Formula	Symmetry	System	experiment	Functional	Remark	Result
Ti3Pt3Ge2C	I-4m2	-	-	WC	-	volume 16.3 Å³ per atom
RuTi3CN	Amm2	-	-	GGA-PBEsol	-	formation energy -0.82 eV per atom
lithium zirconium chloride	R-3	-	-	SG4	doubtful: it includes the strain energy of another functional's geometry	formation energy -1.79 eV per atom
BTaO4	F-43m	-	-	LDA+U	-	calculated band gap 5.11 eV
Zr2S	P63/mmc	uniaxial [0001] strain of +0.75%	-	r2SCAN+SOC	-	density of states within about 0.2 eV of the Fermi level 0.408 states/eV per atom; energy relative to the unstrained cell 0.834 meV/atom; uniaxial stress, positive in tension 1.630 GPa
Sr2PdCuAs2	P-6m2	-	-	GGA-PBEsol	-	elastic constant C33 90.65 GPa; elastic constant C44 33.18 GPa; Drude plasma energy (mean over directions) 3.553 eV; Drude plasma energy (in the basal plane) 4.350 eV; resistivity times mean free path, ρλ (mean over directions) 29.07 10⁻¹⁶ Ω m²; resistivity times mean free path, ρλ (in the basal plane) 19.39 10⁻¹⁶ Ω m²
tetragonal CdAg2I4	I-42m	-	-	vdW-DF3-opt2	-	volume 36.4 Å³ per atom
GeSbTe3	R3m	-2.4% strain along [1-100], no Poisson relaxation	-	DFT-LDA	-	density of states within about 0.2 eV of the Fermi level 0.497 states/eV per atom; energy relative to the unstrained cell 3.810 meV/atom; uniaxial stress, positive in tension -1.840 GPa
Pt2MgGa	P4/mmm	-	-	LAK	-	formation energy -0.76 eV per atom
Hf2Ti2N3	Imm2	-	-	GGA-PBEsol	-	formation energy -1.64 eV per atom
Cr4Zn	I4/m	-	-	r²SCAN	-	calculated band gap 0.00 eV
ScGaWO6	P-31c	-	-	r2SCAN+D3(BJ)-ATM	-	mean electron effective mass 1.22 electron masses
KMgAgTe2	I-4m2	-	-	HSE	-	calculated smallest direct gap 2.327 eV
Mg3V2O8	Cmce	-	optical gap = 3.85 eV (fundamental absorption boundary, optical absorption)	HSE	-	calculated band gap 4.96 eV
SrNi2Sb2	P-3m1	-	-	HSE12s	-	calculated band gap 0.00 eV
MnPbAl2	I4/mmm	in the MnGaAl2 lattice	-	LDA+SOC	-	calculated band gap 0.00 eV
Mg2Hg2RhNi	C2	-	-	PET-OMat-S (machine-learned potential)	-	formation energy -0.19 eV per atom
V2W2O11	R-3m	-	-	rVV10	-	formation energy -2.25 eV per atom
D022 WNi3	-	-	-	GGA-PBEsol	-	elastic Debye temperature 436.4 K
Cr2Co	Fd-3m	-1.5% biaxial strain in the (111) plane, other dimensions held	-	MEAM (force field)	without LO-TO splitting	highest zone-center phonon frequency 826 cm⁻¹
gamma-germanium nitride	-	-	-	evGW0@PBEsol	-	calculated smallest direct gap 3.346 eV
Sc2FePd	P4/mmm	-	-	HSE	-	bulk modulus 121 GPa
CsRb2MgBr5	Immm	-	-	PET-MAD-S 1.6+D3(BJ) (machine-learned potential)	-	volume 36.3 Å³ per atom
1T-platinum disulfide	-	biaxial ε∥ = -1.5%, (10-10) plane	unstrained PtS2 (P-3m1): volume = 18.26 Å³/atom (diffraction)	optB88-vdW	-	volume 18.7 Å³ per atom
Al3GaAs2Sb2	C2	-	-	B3PW91	-	calculated band gap 2.06 eV
ZrHf3N4	I4/mmm	-	-	PET-MAD-S 1.6 (machine-learned potential)	-	lowest optical phonon at the zone centre (negative if imaginary) 117.2 cm⁻¹
FePt2Ni	P4/mmm	-	-	r²SCAN	without LO-TO splitting	highest zone-center phonon frequency 230 cm⁻¹
2H delafossite AuAlO2	-	-	-	r²SCAN	-	highest zone-centre vibration of the computed cell 796.3 cm⁻¹
cubic silicon nitride	-	uniaxial [001] strain of +0.8%	unstrained Si3N4 (P63/m): highest zone-centre phonon = 1047 cm⁻¹ (Raman)	r²SCAN	without LO-TO splitting	highest zone-center phonon frequency 977 cm⁻¹
LiAl2NbO6	R3	-	-	HSE12s	-	calculated smallest direct gap 5.466 eV
YScSe2	P4/mmm	-	-	PET-OMat-S (machine-learned potential)	without LO-TO splitting	highest zone-center phonon frequency 223 cm⁻¹
magnesium titanate	Cmcm	-	MgTiO3 (R-3): highest zone-centre phonon = 714 cm⁻¹ (powder, 293 K, Raman spectroscopy)	MACE-MPA-0 (machine-learned potential)	without LO-TO splitting	highest zone-center phonon frequency 704 cm⁻¹